{"formula": "ordered Zr0.5Ti0.5O", "sg": "P-6", "xc": "PBE", "density [g/cm³]": 6.028, "average nearest-neighbour interatomic distance [Å]": 2.110, "lattice constant a [Å]": 5.169, "c [Å]": 6.110, "average distance from the Zr site to the atoms in its nearest-neighbour shell [Å]": 2.203}
{"formula": "HgPbS2", "sg": "P3m1", "xc": "rev-vdW-DF2", "density [g/cm³]": 6.422, "average nearest-neighbour interatomic distance [Å]": 2.641, "lattice constant a [Å]": 4.230, "c [Å]": 7.877, "mean distance between the mercury site and the 4 closest atoms [Å]": 2.586}
{"formula": "zinc tin nitride", "sg": "R3m", "xc": "PBE+D3(BJ)", "density [g/cm³]": 6.413, "average nearest-neighbour interatomic distance [Å]": 2.048, "lattice constant a [Å]": 3.399, "c [Å]": 16.47, "average distance from the Sn site to the atoms in its nearest-neighbour shell [Å]": 2.027}
{"formula": "beta-quartz germania", "sg": "P6222", "experiment": "GeO2 (phase not stated): density = 4.28 g/cm³", "xc": "PBEsol", "density [g/cm³]": 3.526, "average nearest-neighbour interatomic distance [Å]": 1.736, "lattice constant a [Å]": 5.381, "c [Å]": 5.896, "mean distance between the germanium site and the 4 closest atoms [Å]": 1.736}
{"formula": "ordered Ga0.5Al0.5Bi", "sg": "R3m", "xc": "PBEsol", "density [g/cm³]": 6.698, "average nearest-neighbour interatomic distance [Å]": 2.744, "lattice constant a [Å]": 4.486, "c [Å]": 21.96, "mean distance between the bismuth site and the 4 closest atoms [Å]": 2.747}
{"formula": "B1 lead(II) telluride", "case": "uniaxial strain ε = +1% along [001]", "experiment": "unstrained PbTe (Fm-3m): density = 8.16 g/cm³ (given as specific gravity)", "xc": "PBE", "density [g/cm³]": 7.798, "average nearest-neighbour interatomic distance [Å]": 3.280, "shortest bond length from Pb to its first coordination sphere [Å]": 3.280, "longest Pb–X distance (X = first-shell neighbor) [Å]": 3.314, "mean lateral strain ε_lat [%]": -0.052}
{"formula": "KLaO6Zr2", "sg": "P4/mmm", "xc": "r2SCAN", "density [g/cm³]": 5.369, "average nearest-neighbour interatomic distance [Å]": 2.226, "lattice constant a [Å]": 4.116, "c [Å]": 8.335, "mean distance between the zirconium site and the 6 closest atoms [Å]": 2.081}
{"formula": "LiPt3", "sg": "Pm-3m", "xc": "PBEsol", "density [g/cm³]": 17.56, "average nearest-neighbour interatomic distance [Å]": 2.705, "lattice constant a [Å]": 3.826, "mean distance between the lithium site and the 12 closest atoms [Å]": 2.705}
{"formula": "PdN6H12O4", "sg": "C2/m", "xc": "r²SCAN+rVV10", "remark": "doubtful: the cells may be in different spin or electronic states, so their differences needn't come from the stated change", "density [g/cm³]": 2.250, "average nearest-neighbour interatomic distance [Å]": 1.119, "lattice constant a [Å]": 10.30, "b-axis lattice constant [Å]": 6.983, "c [Å]": 5.941, "conventional unit-cell parameter β [deg]": 112.9}
{"formula": "ScLaBiAlO6", "sg": "R3", "xc": "PBE", "density [g/cm³]": 6.309, "average nearest-neighbour interatomic distance [Å]": 2.070, "lattice constant a [Å]": 5.703, "c [Å]": 14.46, "mean distance between the lanthanum site and the 6 closest atoms [Å]": 2.478}
{"formula": "AlAsGaN", "sg": "Pmm2", "xc": "r2SCAN", "density [g/cm³]": 4.805, "average nearest-neighbour interatomic distance [Å]": 2.097, "lattice constant a [Å]": 3.540, "b-axis lattice constant [Å]": 3.619, "c [Å]": 5.008, "mean distance between the arsenic site and the 6 closest atoms [Å]": 2.741}
{"formula": "Au3Fe", "sg": "C2/m", "xc": "PBEsol", "density [g/cm³]": 16.95, "average nearest-neighbour interatomic distance [Å]": 2.742, "lattice constant a [Å]": 9.328, "b-axis lattice constant [Å]": 2.815, "c [Å]": 4.913, "conventional unit-cell parameter β [deg]": 100.8}
{"formula": "ordered In0.25Ga0.75As0.75Sb0.25", "sg": "Pmm2", "xc": "PBE", "density [g/cm³]": 5.226, "average nearest-neighbour interatomic distance [Å]": 2.546, "lattice constant a [Å]": 4.209, "b-axis lattice constant [Å]": 8.489, "c [Å]": 5.964, "mean distance between the arsenic site and the 4 closest atoms [Å]": 2.546}
{"formula": "C3Hf2Nb4", "sg": "C2/m", "xc": "r2SCAN", "density [g/cm³]": 9.553, "average nearest-neighbour interatomic distance [Å]": 2.204, "lattice constant a [Å]": 16.59, "b-axis lattice constant [Å]": 3.163, "c [Å]": 5.068, "conventional unit-cell parameter β [deg]": 91.28}
{"formula": "A15 Nb3Sb", "experiment": "density = 9.126 g/cm³ (β-W), a = 5.264 Å (diffraction)", "xc": "PBE", "density [g/cm³]": 8.973, "average nearest-neighbour interatomic distance [Å]": 2.724, "lattice constant a [Å]": 5.292, "mean distance between the niobium site and the 14 closest atoms [Å]": 3.075}
{"formula": "PtSSe", "sg": "P3m1", "case": "12% unlike-species pairs, P3m1 ordering", "xc": "PBE+D3(BJ)", "density [g/cm³]": 8.568, "average nearest-neighbour interatomic distance [Å]": 2.449, "lattice constant a [Å]": 3.639, "c [Å]": 20.69}
{"formula": "MoSSeTaTe2", "sg": "P3m1", "xc": "rev-vdW-DF2", "density [g/cm³]": 7.817, "average nearest-neighbour interatomic distance [Å]": 2.603, "lattice constant a [Å]": 3.456, "c [Å]": 13.21, "mean distance between the tantalum site and the 6 closest atoms [Å]": 2.687}
{"formula": "ordered Pd2Ge0.5Sn0.5", "sg": "P-6m2", "xc": "PBEsol", "density [g/cm³]": 10.96, "average nearest-neighbour interatomic distance [Å]": 2.612, "lattice constant a [Å]": 4.402, "c [Å]": 5.571, "average distance from the Pd site to the atoms in its nearest-neighbour shell [Å]": 2.837}
{"formula": "Al2AsGaN2", "sg": "P3m1", "xc": "PBE", "density [g/cm³]": 4.298, "average nearest-neighbour interatomic distance [Å]": 2.025, "lattice constant a [Å]": 3.400, "c [Å]": 8.748, "mean distance between the nitrogen site and the 4 closest atoms [Å]": 2.016}
{"formula": "AgInO3", "sg": "R3m", "xc": "PBEsol", "density [g/cm³]": 7.002, "average nearest-neighbour interatomic distance [Å]": 2.052, "lattice constant a [Å]": 3.595, "mean distance between the silver site and the 5 closest atoms [Å]": 2.052}
{"formula": "Br5CdIRb2Sn", "sg": "Pmmm", "xc": "PBEsol", "density [g/cm³]": 4.229, "average nearest-neighbour interatomic distance [Å]": 3.021, "lattice constant a [Å]": 5.642, "b-axis lattice constant [Å]": 5.787, "c [Å]": 11.16, "mean distance between the cadmium site and the 6 closest atoms [Å]": 2.809}
{"formula": "InGaN2", "sg": "P3m1", "xc": "LDA", "density [g/cm³]": 6.778, "average nearest-neighbour interatomic distance [Å]": 1.991, "lattice constant a [Å]": 3.320, "c [Å]": 10.91, "mean distance between the gallium site and the 4 closest atoms [Å]": 1.982}
{"formula": "CdZnAl4O8", "sg": "F-43m", "xc": "PBEsol", "density [g/cm³]": 4.883, "average nearest-neighbour interatomic distance [Å]": 1.940, "lattice constant a [Å]": 8.256, "mean distance between the aluminum site and the 6 closest atoms [Å]": 1.932}
{"formula": "TaVN2", "sg": "P3m1", "xc": "PBE", "density [g/cm³]": 9.056, "average nearest-neighbour interatomic distance [Å]": 1.953, "lattice constant a [Å]": 3.317, "c [Å]": 10.01, "mean distance between the vanadium site and the 4 closest atoms [Å]": 1.951}
{"formula": "Ba2Nb3O9Sr", "sg": "P-3m1", "xc": "PBE", "density [g/cm³]": 6.274, "average nearest-neighbour interatomic distance [Å]": 2.220, "lattice constant a [Å]": 5.810, "c [Å]": 7.107, "mean distance between the niobium site and the 6 closest atoms [Å]": 2.053}
{"formula": "HfWTa2Si4", "sg": "Pm", "xc": "PBEsol", "density [g/cm³]": 11.40, "average nearest-neighbour interatomic distance [Å]": 2.537, "lattice constant a [Å]": 4.941, "b-axis lattice constant [Å]": 3.962, "c [Å]": 6.224, "conventional unit-cell parameter β [deg]": 91.44}
{"formula": "La2O6ScY", "sg": "P21/c", "xc": "PBEsol", "density [g/cm³]": 6.015, "average nearest-neighbour interatomic distance [Å]": 2.172, "lattice constant a [Å]": 5.737, "b-axis lattice constant [Å]": 5.920, "c [Å]": 10.02, "conventional unit-cell parameter β [deg]": 124.6}
{"formula": "B8MoTiZr2", "sg": "Pmmm", "xc": "PBEsol", "density [g/cm³]": 6.178, "average nearest-neighbour interatomic distance [Å]": 2.002, "lattice constant a [Å]": 3.099, "b-axis lattice constant [Å]": 5.368, "c [Å]": 6.669, "mean distance between the titanium site and the 12 closest atoms [Å]": 2.377}
{"formula": "rocksalt silicon carbide", "sg": "Fm-3m", "experiment": "SiC (6H, P63mc): density = 3.21 g/cm³ (calculated from cell, X-ray)", "xc": "rev-vdW-DF2", "density [g/cm³]": 3.994, "average nearest-neighbour interatomic distance [Å]": 2.028, "lattice constant a [Å]": 4.055, "shortest interatomic distance involving Si [Å]": 2.028}
{"formula": "trigonal selenium", "experiment": "density = 4810 kg/m³ (grey), a = 4.364, c = 4.959 Å (hexagonal, 299 K, X-ray diffraction)", "xc": "r2SCAN", "density [g/cm³]": 4.582, "average nearest-neighbour interatomic distance [Å]": 2.377, "c [Å]": 4.997, "mean distance between the selenium site and the 2 closest atoms [Å]": 2.377}
{"formula": "pyrite-type PtBi2", "sg": "Pa-3", "experiment": "density = 13.526 g/cm³ (pyrite, 298 K), a = 6.696 Å (cubic beta phase, single crystal, X-ray diffraction)", "xc": "r2SCAN", "density [g/cm³]": 13.12, "average nearest-neighbour interatomic distance [Å]": 2.799, "lattice constant a [Å]": 6.770, "mean distance between the bismuth site and the 4 closest atoms [Å]": 2.856}
{"formula": "rocksalt tin(II) sulfide", "sg": "Fm-3m", "experiment": "a = 5.8 Å (diffraction); SnS (GeS type, Pnma): density = 5.19 g/cm³ (X-ray density, X-ray diffraction)", "xc": "PBE", "density [g/cm³]": 5.041, "average nearest-neighbour interatomic distance [Å]": 2.917, "lattice constant a [Å]": 5.835, "mean distance between the tin site and the 6 closest atoms [Å]": 2.917}